Simulation summary

At the PBEsol level, CaC2-type LaC2 shows a volume of 16.5 Å³ per atom. Experimentally, it has a volume of 16.95 Å³/atom (diffraction).